Comparing methods with experiment: lattice constant a

### Cs2RbYF6 (Fm-3m)
| source | value | notes |
|---|---|---|
| lab | 9.625 Å | diffraction |
| LDA | 9.389 Å | calculated |
| GGA-PBE | 9.798 Å | calculated |

### NaPt3B (P6/mmm)
| source | value | notes |
|---|---|---|
| lab | 5.547 Å | diffraction |
| GGA-PBEsol | 5.532 Å | calculated |
| r²SCAN | 5.554 Å | calculated |

### BaCl2 (P-62m)
| source | value | notes |
|---|---|---|
| lab | 8.113 Å | hexagonal |
| r²SCAN | 8.105 Å | calculated |
| PBE+D3(BJ) | 8.048 Å | calculated |
| GGA-PBE | 8.14 Å | calculated |
| GGA-PBEsol | 7.978 Å | calculated |

### La5Zn2Sn (I4/mcm)
| source | value | notes |
|---|---|---|
| lab | 8.328 Å | 293 K, diffraction |
| r²SCAN | 8.617 Å | calculated |